Simulation summary

EuPd2Sn2 (space group P4/nmm), +0.75% biaxial strain in the (100) plane by PBEsol (remark: doubtful) => electronic DOS in a window of about ±0.2 eV centered on the Fermi energy 1.042 states/eV per atom, spin polarization P close to the Fermi level 55.97 %
ZnI2O6 (space group P21, monoclinic), under biaxial strain of -0.75% in the (001) plane by PBEsol => average volume per atom 14.1 Å³ per atom
Pt4GeSi (space group P-6m2), at 2.5 GPa by r2SCAN => electronic DOS in a window of about ±0.2 eV centered on the Fermi energy 0.439 states/eV per atom
CdGePb2O4 (space group I4mm, tetragonal) by r2SCAN => direction-averaged hole mass mh (harmonic mean) 2.275 m_0
RbCdSb (space group P4/nmm, tetragonal), +2.4% (001) biaxial strain, out-of-plane dimension fixed by PET-OMAD-S+D3(BJ) (machine-learned potential) (remark: without LO-TO splitting) => highest phonon wavenumber at q = 0 (without LO–TO splitting) 140 1/cm
rorisite (CaFCl) by PBE => lowest zone-center optical phonon frequency (negative if imaginary) 123.3 1/cm
2H-PbI2 (space group P-3m1, trigonal), under biaxial strain of -1.2% in the (0001) plane by PBEsol+D3(BJ) => average volume per atom 37.9 Å³ per atom; vs experimental value: unstrained PbI2 (P-3m1): volume = 41.79 Å³/atom (diffraction)
CsBr (space group P63/mmc, hexagonal) by MACE-MPA-0+D3(BJ) (machine-learned potential) => formation energy per atom -1.97 eV/atom; vs experimental value: CsBr (Pm-3m): formation enthalpy = -395 kJ/mol (298 K)
Sr2RuNbO6 (space group I4/m) by PBEsol => net spin moment 0.09 μB per atom
ZrWN2 (space group R-3m, rhombohedral), cell parameters taken from ZrTiN2 by PBE => electronic DOS in a window of about ±0.2 eV centered on the Fermi energy 0.446 states/eV per atom, average band velocity magnitude at EF 6.441 10⁵ m/s
Ru2CoPtSi8 (space group R-3m, rhombohedral) by PBEsol => electronic DOS in a window of about ±0.4 eV centered on the Fermi energy 0.409 states/eV per atom
SnGe5Si2 (space group P3m1), P3m1 order with 30% unlike pairs by PET-MAD-S 1.6 (machine-learned potential) => formation energy per atom 0.06 eV/atom
Ta2VC3 (space group I4/mmm, tetragonal), under biaxial strain of -0.75% in the (001) plane by revTPSS => theoretical band gap Eg 0.00 eV
cubic InP (space group F-43m, cubic) by GW (G0W0 from PBE) => theoretical band gap Eg 0.90 eV; vs experimental value: band gap = 1.35 eV (sphalerite, at Γ)
Sr2NiWO6 (space group Fm-3m), on the lattice of Ba2NiWO6 by r2SCAN (remark: doubtful) => me* 0.89 m_0
KMgNiO6I (space group P312, trigonal), under biaxial strain of +2.4% in the (0001) plane by r2SCAN (remark: doubtful) => direction-averaged hole mass mh (harmonic mean) 3.920 m_0